{"compound": "Cr4OSe3Cl4", "space_group": "Pmm2, no. 25", "method": "rev-vdW-DF2", "remark": "doubtful", "density of states N(E) averaged over approximately E_F ± 0.4 eV [states/eV per atom]": 0.295, "spin polarisation in the vicinity of the Fermi level [%]": 95.41}
{"compound": "GeSiCSn", "space_group": "P3m1, no. 156", "system": "biaxially strained by +1.6% in the (0001) plane", "method": "GGA-PBE", "energy relative to the unstrained structure [meV atom⁻¹]": 6.424, "average in-plane normal stress (+ tensile, − compressive) [GPa]": 3.269}
{"compound": "Ta2Nb3C2N3", "space_group": "Amm2, no. 38", "system": "biaxially strained by +3.6% in the (001) plane", "method": "GGA-PBEsol", "calculated VBM–CBM gap [eV]": 0.0}
{"compound": "Ca2TiGeN4", "space_group": "I-4, no. 82", "system": "biaxially strained by -3% in the (001) plane", "method": "LDA", "hole effective mass m_h* harmonically averaged over directions [m_0]": 1.875}
{"compound": "ScAlN2", "space_group": "P4/mmm", "system": "on the lattice of ScGaN2", "method": "MACE-MPA-0 (machine-learned potential)", "remark": "without LO-TO splitting", "highest-frequency Γ mode without LO–TO splitting [cm⁻¹]": 512}
{"compound": "SrMnCO2", "space_group": "Pmmm, no. 47", "system": "under uniaxial strain of -1% in the [100] direction", "method": "GGA-PBEsol", "a [Å]": 3.654, "lattice parameter b [Å]": 3.883, "c-axis length [Å]": 3.963, "ρ [g cm⁻³]": 5.509, "average nearest-neighbor distance [Å]": 2.049, "shortest O–X distance (X in the first shell) [Å]": 1.942}
{"compound": "Ce2TeS", "space_group": "P4/mmm, no. 123", "method": "RPBE+D3", "calculated VBM–CBM gap [eV]": 0.0}
{"compound": "wurtzite GaAs", "space_group": "P63mc", "method": "GGA-PBEsol", "average volume per atom [Å³ per atom]": 23, "measured": "GaAs (F-43m): volume 22.59 Å³/atom (diffraction)"}